Calculated properties

| Compound | Symmetry | experimental value | Theory | Result |
|---|---|---|---|---|
| MoSc | Pm-3m | - | r2SCAN meta-GGA | volumetric mass density 6.23 g/cc; E_compound − E_competing phases 433 meV atom⁻¹; E_coh per atom 4.40 eV per atom; electronic density of states at the Fermi level N(EF) 1.42 per eV per atom |
| BaZn11 | I41/amd | - | r2SCAN meta-GGA | shear modulus 58 GPa; Young's modulus 139 GPa |
| FePd15Se32 | P-1 | - | r2SCAN meta-GGA | shear modulus 31 GPa; Young's modulus 78 GPa |
| monoclinic silver carbonate | - | volume 12.57 Å³/atom (diffraction) | HSE06 hybrid DFT | mean atomic volume 13.7 Å^3/atom |